First-principles data

WC gives γ-Cu₃Sn (space group Fm-3m) (under an applied pressure of 3 GPa) a calculated energy gap of 0.00 eV. When Cu3Sn (Cmcm) at ambient pressure is measured, the band gap is 0 eV (metallic, no gap). MACE-MPA-0 (machine-learned potential) predicts that IrCo₄ (space group I4/mmm) has a lowest ω_opt(Γ) (< 0 if imaginary) of 99.79 cm^-1. PET-OMat-S+D3(BJ) (machine-learned potential) predicts that 2H-tin disulfide ([1-100]–[0001] shear strain: +5.4%) (remark: without LO-TO splitting) has a maximum zone-center phonon frequency (no LO-TO splitting) of 338 cm^-1. In experiments on unstrained SnS2 (P-3m1), the highest zone-centre phonon is 339 cm⁻¹ (single crystal, room-temperature far-infrared reflectivity). AM05 gives RuSi (space group Fm-3m) a mean atomic volume of 14.1 A^3/atom. r²SCAN gives PbSrTi₂O₆ (space group P4/mmm) a ΔEf of -3.03 eV per atom. r²SCAN gives Sn₃Ge₃As₈ (space group R-3m) (under an applied pressure of 1 GPa) a lattice parameter a of 7.914 angstrom, a lattice parameter c of 18.71 angstrom, a density of 5.760 g/cm3, an average nearest-neighbor distance ⟨dNN⟩ of 2.554 angstrom, a d_min(Ge–first shell) of 2.465 angstrom and a longest center-to-vertex distance in the Ge coordination polyhedron of 2.619 angstrom. PET-OMat-S (machine-learned potential) gives MnPt (space group P4/mmm) (+3% biaxial strain in the (001) plane, other dimensions held) (remark: doubtful: it relaxed to a cell whose proportions differ from the given one's by over 8%) a maximum zone-centre vibrational frequency of the computational cell of 205.9 cm^-1, an E_strain of 21.78 meV atom⁻¹ and an average of the two in-plane principal stresses (tension taken as positive) of 7.226 GPa. GGA-PBE gives CsNaCd₈As₆ (space group Pmmm) a mean atomic volume of 27.6 A^3/atom. PET-OMat-S (machine-learned potential) gives aluminum phosphide (space group P-6m2) an energy relative to zinc blende of 499.8 meV atom⁻¹. Stillinger-Weber (force field) predicts that HgZn3S4 (space group Pm) (+3% biaxial strain in the (010) plane) has a mean atomic volume of 21.5 A^3/atom. r²SCAN gives a two-dimensional (2D) nanosheet of platinum diselenide a calculated energy gap of 1.57 eV. GGA-PBEsol predicts that Sr2Cu3O4Br2 (space group I4/mmm) (+0.5% uniaxial strain along [001]) has a mean strain normal to the load axis of -0.046 %. GGA-PBE gives Bi3AsO7 (space group P-1) a density of 8.324 g/cm3, an average nearest-neighbor distance ⟨dNN⟩ of 2.008 angstrom, a lattice parameter a of 6.448 angstrom, a length of lattice vector b of 7.141 angstrom, a lattice parameter c of 7.570 angstrom and a mean As-site bond distance (CN = 6) of 1.893 angstrom. GGA-PBE gives HfZrTi₂O₈ (space group I-4) ((001) in-plane biaxial strain of +1.5%) a mean atomic volume of 11.1 A^3/atom. HSE06@PBE gives GeSi2O6 (space group C2) (-2.4% biaxial strain in the (001) plane, other dimensions held) a calculated energy gap of 6.79 eV. GGA-PBE gives Ir₃Si (space group Pm-3m) (with the lattice vectors of Ni₃Si) an average nearest-neighbor distance ⟨dNN⟩ of 2.479 angstrom and a mean Ir-site bond distance (CN = 12) of 2.479 angstrom. optB86b-vdW gives Sc2AlN3 (space group I4/mmm) (+3% uniaxial strain along [110]) (remark: without LO-TO splitting) a maximum zone-center phonon frequency (no LO-TO splitting) of 719 cm^-1. GGA-PBEsol predicts that HfSnO₄ (space group P-4m2) has a harmonic average of the effective mass of holes over crystal directions of 1.721 mₑ. GGA-PBE predicts that C15 ScNi₂ has a mean density of states in a window of roughly ±0.2 eV centred on EF of 0.778 states/eV per atom. SCAN gives Pb2SeSO6 (space group Pm) a me* of 0.58 mₑ. HSE06@PBE predicts that Ca4P2O (space group I4/mmm) has a calculated minimum vertical band gap of 2.480 eV. GGA-PBE predicts that tetragonal calcium titanate (space group I4/mcm) ((001) in-plane biaxial strain of +2.4%) has an E_strain of 11.22 meV atom⁻¹ and an average of the two in-plane principal stresses (tension taken as positive) of 6.567 GPa. GGA-PBEsol predicts that TaVS5 (space group Pm) has a lattice parameter a of 4.592 angstrom, a length of lattice vector b of 4.146 angstrom, a lattice parameter c of 7.342 angstrom, a density of 4.661 g/cm3, an average nearest-neighbor distance ⟨dNN⟩ of 2.282 angstrom and a conventional unit-cell parameter β of 91.51 deg. LDA predicts that AgAu₂Sn (space group Pmm2) (uniaxial strain ε = +2.4% along [010]) has a mean atomic volume of 17.9 A^3/atom.